Computed values

* WO3 in P-421m, -0.75% biaxial strain in the (001) plane: HSE06 frequency of the lowest Γ-point optical mode (negative values denote imaginary frequencies) -50.62 cm^-1
* rock-salt SrO: PBEsol bulk elastic modulus 94 GPa [measured: bulk modulus 88 GPa (ultrasonic pulse-echo)]
* Ge4RuP4 in P1, no. 1: vdW-DF3-opt2 hole conductivity effective mass (directional harmonic mean) 1.116 m0
* Pd4AuSn in C2/m, no. 12: HSE06 (remark: without LO-TO splitting) maximum zone-center phonon frequency (no LO-TO splitting) 198 cm^-1
* SnAu2Sb in Pm: HSE06 theoretical energy gap 0.00 eV
* Mg6ZrO8 in Fm-3m, no. 225: MACE-MPA-0 (machine-learned potential) G_Hill 85.17 GPa, VRH-averaged elastic modulus E 208.4 GPa, c11 203.8 GPa, c12 86.68 GPa, c44 109.5 GPa, Poisson's ratio (Voigt–Reuss–Hill average) 0.224
* TiCoSi in P-62m, no. 189: optB88-vdW density of states within about 0.2 eV of the Fermi energy 0.769 states/eV per atom
* Cs2ZnO2 in I4/mmm, no. 139: PET-OMat-S (machine-learned potential) atomic volume 28.5 Å³ per atom
* MgScZnGa in Pmmm, no. 47: r2SCAN atomic volume 18.0 Å³ per atom
* ZrNbAs in I4/mmm, on the lattice of ZrNbSb: optB88-vdW density of states within about 0.2 eV of the Fermi energy 0.579 states/eV per atom
* Cd5SSe3Te in I4mm, no. 107: r2SCAN+SOC atomic volume 23.7 Å³ per atom
* VCl2 in C2/m, no. 12, +3% shear strain between [010] and [001]: rVV10 theoretical energy gap 1.38 eV